Simulation summary

the Hubbard-I limit (on PBEsol, with multiplets scaled to measurement) run on YbNi2Al3 (space group No. 191) finished: Hubbard-I f-ion valence = 3, energy to transfer an electron from the valence band to the f shell (Hubbard-I) = 0.7 eV
r2SCAN run on KOsO3 (space group No. 221) finished: density = 7.81 g/cm^3, energy relative to competing phases = 43 meV/atom, E_coh = 4.93 eV per atom
r2SCAN run on SrSi6N8 (space group No. 44) finished: enthalpy of formation = -1.30 eV per atom
HSE06 run on Li2AgSb (space group F-43m) finished: computed band-gap energy = 0.84 eV